Calculated properties

## NbCrSr2O6 (C2/m), S on the O site (S_O) (5-fold site), 1 in 18
HSE06 hybrid DFT results
remark: not the ground state
calculated largest eigenvalue gap in the neighborhood of the Fermi level: 3.113 eV
calculated HOMO-LUMO energy gap ΔE_HL: 3.113 eV
net spin magnetisation per cell: 9 μB
maximum spin magnetic moment on a single atom: 2.575 μB
experiment: undoped NbCrSr2O6 (Fm-3m): band gap = 2.36 eV (diffuse reflectance)

## SrTa2O6 (Pnma)
BEEF-vdW results
calculated largest eigenvalue gap in the neighborhood of the Fermi level: 3.399 eV
calculated HOMO-LUMO energy gap ΔE_HL: 3.399 eV
experiment: band gap = 4.4 eV (orthorhombic)

## 1T-platinum disulphide, vanadium on the Pt site, 25% V
HSE06+D3(BJ) results
remark: doubtful: the moment doesn't fit the electron count, so bands are partly filled on this k-mesh
calculated largest eigenvalue gap in the neighborhood of the Fermi level: 0.403 eV
calculated HOMO-LUMO energy gap ΔE_HL: 0.000 eV
net spin magnetisation per cell: 1.518 μB
maximum spin magnetic moment on a single atom: 1.705 μB
experiment: undoped PtS2 (P-3m1): band gap = 0.7 eV (powder, quoted from Hulliger)

## Zr3Al2Zn3N8 (Cm)
r2SCAN meta-GGA results
calculated largest eigenvalue gap in the neighborhood of the Fermi level: 2.058 eV
calculated HOMO-LUMO energy gap ΔE_HL: 2.058 eV

## MgC2 (P42/mnm), Rh substituting for Mg, 1 in 16
WC results
remark: doubtful
calculated largest eigenvalue gap in the neighborhood of the Fermi level: 0.812 eV

## monoclinic LaTaO4 (P21/c), K substituting for La, 1 in 4
HSE06 hybrid DFT results
remark: doubtful: a hybrid seldom loses a moment, so this one has probably kept a false state from its start
calculated largest eigenvalue gap in the neighborhood of the Fermi level: 2.427 eV
calculated HOMO-LUMO energy gap ΔE_HL: 2.427 eV
net spin magnetisation per cell: 0.000 μB
maximum spin magnetic moment on a single atom: 0.693 μB

## B3P2As (P3m1), neutral P vacancy defect (Vac_P) (site 1 of 2), 24-atom cell
DFT (PBEsol) results
remark: doubtful: the cell, or its vacuum, may be too small for this result
calculated largest eigenvalue gap in the neighborhood of the Fermi level: 0.617 eV
calculated HOMO-LUMO energy gap ΔE_HL: 0.617 eV

## Al3P2As (Cmc21), Cd substituting for Al (site 2 of 3), 1 in 36
DFT-LDA results
calculated largest eigenvalue gap in the neighborhood of the Fermi level: 1.598 eV
calculated HOMO-LUMO energy gap ΔE_HL: 0.000 eV

## CuPN2 (I-42d), Rh substituting for P, 10% Rh
r2SCAN meta-GGA results
calculated largest eigenvalue gap in the neighborhood of the Fermi level: 1.350 eV
calculated HOMO-LUMO energy gap ΔE_HL: 0.328 eV

## Pb2AuI7 (P-1), neutral Pb vacancy, 30-atom cell
DFT-LDA results
calculated largest eigenvalue gap in the neighborhood of the Fermi level: 0.896 eV
calculated HOMO-LUMO energy gap ΔE_HL: 0.689 eV

## Al2FeLaO6 (R3)
DSH results
remark: not the ground state
calculated largest eigenvalue gap in the neighborhood of the Fermi level: 5.682 eV
calculated HOMO-LUMO energy gap ΔE_HL: 5.682 eV
maximum spin magnetic moment on a single atom: 4.374 μB

## Al2B3N5 (Imm2)
HSE06 hybrid DFT results
calculated largest eigenvalue gap in the neighborhood of the Fermi level: 4.416 eV
calculated HOMO-LUMO energy gap ΔE_HL: 4.416 eV